orthorhombic ordered PdGe0.5Si0.5 (space group Pmn2_1); DFT-PBE; calculated bandgap 0.00 eV
tungsten(IV) sulfide, nanosheet, bilayer, 180° twist, S on top of W; r2SCAN+rVV10; CBM depth below vacuum 3.99 eV
MnFeCo (space group I4mm); MEAM (force field); V/N 11.7 Å³/atom
MoSe2, sheet; DFT (LDA); calculated direct band gap 1.645 eV
CrPCl, nanosheet, 180°-twisted bilayer, P-on-P stacking; hybrid DFT (HSE06); maximum local spin moment 2.886 μ_B
tetragonal ordered Mg0.5Cd0.5S (space group I-42d); revPBE; hole conductivity effective mass (directional harmonic mean) 0.551 mₑ
trigonal ordered Zr0.5Ti0.5Se2 (space group P-3m1), SL with (m, n) = (1, 1); DFT (r2SCAN); density of electronic states g(E) within roughly 0.4 eV on either side of the Fermi level 0.186 states/eV per atom
monoclinic ordered Sc0.5Al0.5N (space group C2/m); DFT-PBEsol; V/N 9.9 Å³/atom
gallium monoselenide, nanosheet, untwisted bilayer, Se facing a hollow of the other layer; HSE06@PBE; calculated bandgap 2.20 eV
orthorhombic ordered TiSi0.75Ge0.25 (space group Pmmm); DFT-PBEsol; density of electronic states g(E) within roughly 0.4 eV on either side of the Fermi level 0.619 states/eV per atom
hcp Pd (space group P63/mmc); CHGNet 0.3.0 (machine-learned potential); V/N 15.4 Å³/atom [expt.: Pd (Fm-3m): volume = 14.75 Å³/atom (diffraction)]
orthorhombic Pb2Sn2S2TeSe (space group Pmm2), SL with (m, n) = (1, 1); DFT-PBE; formation enthalpy -0.41 eV/atom
PbSe, sheet, two layers, parallel, Pb over Se; DFT (LDA) (remark: doubtful); VBM depth below vacuum 6.37 eV
tetragonal MoGeSi (space group I4mm); DFT-PBEsol; V/N 14.1 Å³/atom
MoTe2, sheet, two layers, parallel, Te over a hollow; DFT (r2SCAN) (remark: doubtful); CBM depth below vacuum 3.81 eV
trigonal ordered Ge0.25Si0.75 (space group P3m1); GFN1-xTB (tight binding); V/N 22.6 Å³/atom